DFT results

crystal, symmetry, case, functional, incompressibility [GPa], measured
FeSi-type RuSi, P2₁3, -, DFT (PBE), 208, -
La₂MnAlO₆, P4/mmm, -, CHGNet 0.3.0 (machine-learned potential), 183, -
cubic PbHfO3, Pm-3m, -, DFT (PBE), 164, "PbHfO3 (orthorhombic perovskite, Pbam): bulk modulus 142 GPa"
FePdPt2, Pmmm, -, EAM (force field), 260, -
α-GeTe, R3m, -, DFT (PBE), 33, "bulk modulus 38.7 GPa (rhombohedral, ceramic, 300 K, derived from ultrasonic sound velocities)"
Cd₃ZnTe₄, P3m1, -, DFT (PBE), 37, -
NaLiTa₂Se₆, Cmmm, -, MACE-MPA-0 (machine-learned potential), 63, -
HfZrN, Pmn2₁, -, PET-OMAD-S (machine-learned potential), 168, -
HfCr₂N₃, I4/mmm, -, MACE-MPA-0 (machine-learned potential), 177, -
Co3Pd, P-6m2, -, PET-OMat-S (machine-learned potential), 179, -
CdHgTe₂, Cm, -, Stillinger-Weber (force field), 42, -
Cu2InGaO4, P-3m1, -, DFT (PBEsol), 146, -
NaHg₃, Pm3̄m, -, DFT (PBEsol), 30, -
WMoIrPt, Pmm2, -, DFT (PBE), 307, -
Cd₂ZnCl₆, C2/m, -, PET-OMat-S+D3(BJ) (machine-learned potential), 22, -
Ca₂NH, P3̄m1, lattice fixed to that of Ca₂NF, DFT (PBE), 51, -